Calculated properties

According to rev-vdW-DF2, Ni₂PAsSe₆ (Cm) ((001) in-plane biaxial strain of -1.2%) has a theoretical E_gap of 0.0 eV.
According to r2SCAN meta-GGA, Ti₄VCN₄ (Immm) ((001) in-plane biaxial strain of -1.6%) has a theoretical E_gap of 0.0 eV.
According to r2SCAN meta-GGA, Si₆C (R3m) has a theoretical E_gap of 0.0 eV.
According to B3LYP, Lu₃CuS₃Te₂ (P6̄2m) ((101̄0) in-plane biaxial strain of +3%) has a theoretical E_gap of 2.7 eV.
According to HSE06@PBE, ordered GeS₀.₅Se₀.₅ (Pmn2₁) has a theoretical E_gap of 1.2 eV. When GeS0.5Se0.5 (alloy, Pnma) is measured, the band gap is 1.28 eV (optical absorption).
At the DFT (PBE) level, WMoO5 (C2/m) (C2/m order with 71% unlike pairs) shows a theoretical E_gap of 0.0 eV.
At the HSE06@PBE level, HfZrO4 (P-4m2) shows a theoretical E_gap of 6.3 eV.
According to PBE+D3(BJ), molybdenum sulfide selenide (C2/m) ((100) in-plane biaxial strain of -1%) has a theoretical E_gap of 0.8 eV. When MoSeS (P3m1) is measured, the optical gap is 1.78 eV (film, 1 layer, 0 K, photoluminescence of the neutral exciton).
At the mBJ level, Rb₂LiRhF₆ (P3̄m1) shows a theoretical E_gap of 4.2 eV.
At the DFT (PBE) level, ordered HgS₀.₈₇₅Se₀.₁₂₅ (P3m1) shows a theoretical E_gap of 0.0 eV.
According to DFT (PBE), B2 RhAl (Pm-3m) (at 3 GPa) has a theoretical E_gap of 0.0 eV.
According to HSE06@PBE, InPS₄ (I4̄) (ε_[100] = +1%, uniaxial) has a theoretical E_gap of 3.3 eV. As measured, unstrained InPS4 (I-4) has a band gap of 3.44 eV.
According to DFT (PBEsol), silver indium selenide (P4/nmm) ((001) in-plane biaxial strain of -1.5%) has a theoretical E_gap of 0.0 eV. When unstrained AgInSe2 (chalcopyrite, I-42d) is measured, the band gap is 1.24 eV.
According to r2SCAN meta-GGA, LiRu2Tl (I4/mmm) has a theoretical E_gap of 0.0 eV.
According to LAK, InWO₃ (Pm3̄m) (ε_[001] = +1.5%, uniaxial) has a theoretical E_gap of 0.0 eV.
At the GFN1-xTB (tight binding) level, WSSe (P-3m1) shows a theoretical E_gap of 1.5 eV. In the lab, WSSe (P3m1) shows an optical gap of 1.9 eV (film, 1 layer, 0 K, photoluminescence).
At the PBEsol+D3(BJ) level, α-SnO (P4/nmm) (+2.4% biaxial strain in the (001) plane, other dimensions held) shows a theoretical E_gap of 0.3 eV. In the lab, unstrained SnO (P4/nmm) shows a band gap of 0.7 eV.
According to PBE0, Cu₂InScO₄ (P2/m) has a theoretical E_gap of 3.5 eV.
According to DFT-LDA, In3AlP2As2 (C2) has a theoretical E_gap of 0.7 eV.
At the HSE06@PBE level, SnSi₂O₆ (C2/c) ((100) in-plane biaxial strain of -1%) shows a theoretical E_gap of 5.2 eV.
According to DFT-LDA, PbCaHf2O6 (I-42m) has a theoretical E_gap of 3.3 eV.
According to PW91, ordered Sc₀.₅In₀.₅N (P4/mmm) has a theoretical E_gap of 0.4 eV.
At the r2SCAN meta-GGA level, ordered Cd₀.₅Zn₀.₅Se (P3m1) shows a theoretical E_gap of 1.2 eV. In experiments on Cd0.5Zn0.5Se (alloy, F-43m), the band gap is 2.1 eV (experimental value quoted from Adachi's 2009 compilation).
According to r2SCAN meta-GGA, PdAs (Cmc21) has a theoretical E_gap of 0.0 eV.
At the DFT (PBE) level, HfGe (Cmcm) shows a theoretical E_gap of 0.0 eV. When HfGe (Pnma) is measured, the band gap is 0 eV (metallic, no gap).
According to GW (G0W0@PBEsol), ordered In₂S₂.₅Se₀.₅ (C2) (at 4 GPa) has a theoretical E_gap of 0.9 eV.
At the PBE+D3(BJ) level, Al₃B₅P₈ (Pm) shows a theoretical E_gap of 0.0 eV.
At the B3LYP level, ordered GaP₀.₂₅As₀.₇₅ (Amm2) shows a theoretical E_gap of 1.9 eV. In experiments on GaP0.25As0.75 (alloy, F-43m), the band gap is 1.72 eV (film, photoluminescence).
At the DFT (PBE) level, silver(III) oxide (Pn3̄m) shows a theoretical E_gap of 0.0 eV.
At the PBE0@PBE level, LiBeAs (P4/nmm) (ε_[100] = +2%, uniaxial) shows a theoretical E_gap of 2.1 eV.
According to DFT (PBEsol), ordered W₀.₇₅Mo₀.₂₅Si₂ (C2/m) ((010) in-plane biaxial strain of +3%) has a theoretical E_gap of 0.0 eV.
According to HSEsol, LiAg₂CuSe₂ (P6̄m2) has a theoretical E_gap of 0.0 eV.